Calculated properties

[DD-r2SCANH] Ba5Nb4O15 [P-3m1], Au substituting for Nb (6-fold site), 1 in 4: calculated widest gap near the Fermi level = 3.740 eV, calculated gap between filled and empty levels = 3.740 eV [experiment: undoped Ba5Nb4O15 (P-3m1): band gap = 3.78 eV (powder, diffuse reflectance)]
[r2SCAN+SOC] VMo4 [R-3m] (remark: doubtful: it includes the strain energy of another functional's geometry): formation energy = -0.1 eV/atom
[N12] ScRu2Ga2 [P4/mbm], Sn substituting for Ga, 1 in 12 (remark: doubtful: it includes the strain energy of another functional's geometry): substitution energy = 0.8 eV
[rVV10] LaGeI [P-3m1, trigonal]: volume = 33 Å³/atom
[HSE06+D3] Li2HfCl6 [R-3, rhombohedral], freestanding sheet, 3 layers thick: mean distance to the nearest neighbour = 2.466 Å, height between the outermost atoms = 14.71 Å, mean spacing of the layers = 5.964 Å
[MACE-MPA-0 (machine-learned potential)] SrOsO3 [C2/m, monoclinic], (001) slab, 4.1 Å thick: surface energy = 1.1 J/m2
[r2SCAN+rVV10] KCrSeTe [R3m], (11-20) surface, 7.9 Å film (remark: doubtful: it includes the strain energy of another functional's geometry): surface energy = 0.6 J/m2
[DFT-LDA] Ga7AlP4As4 [R3m] (remark: doubtful: it includes the strain energy of another functional's geometry): formation energy = -0.4 eV/atom